DFT results

1. MgCr2O4 (Fd-3m): r2SCAN+U largest local moment 2.44 Bohr magnetons, saturation magnetic polarisation Js 0.00 T, E(lowest non-FM order) − E(FM) -26 meV per magnetic atom [lab value: ordered moment = 2.63 μB (for Cr, 4.2 K)]
2. α-nickel orthosilicate: r2SCAN+U largest local moment 1.72 Bohr magnetons, saturation magnetic polarisation Js 0.00 T, E(lowest non-FM order) − E(FM) -4 meV per magnetic atom [lab value: ordered moment = 2.08 μB (for Ni, 2 K, neutron powder diffraction)]